- CeVO4 in I41/amd, -0.8% biaxial strain in the (100) plane: DFT-PBE calculated E_gap 0.00 eV [experiment: unstrained CeVO4 (I41/amd): band gap = 1.8 eV (powder, diffuse reflectance)]
- BiNaSe2 in No. 166: DFT-PBEsol polycrystalline shear modulus in the Voigt-Reuss-Hill approximation 22.13 GPa, VRH Young's modulus 55.52 GPa, elastic stiffness coefficient c11 77.90 GPa, elastic stiffness coefficient c12 23.06 GPa, elastic stiffness coefficient c13 23.43 GPa
- WMoSe2Te2 in P3m1, -1.5% biaxial strain in the (0001) plane: optB88-vdW volume per atom 23.4 Å^3/atom
- Ge2InSbTe5 in Cm, +4.5% biaxial strain in the (100) plane, other dimensions held: SevenNet-0 (machine-learned potential) elastic strain energy 22.80 meV atom⁻¹, average in-plane stress (tensile positive) 2.197 GPa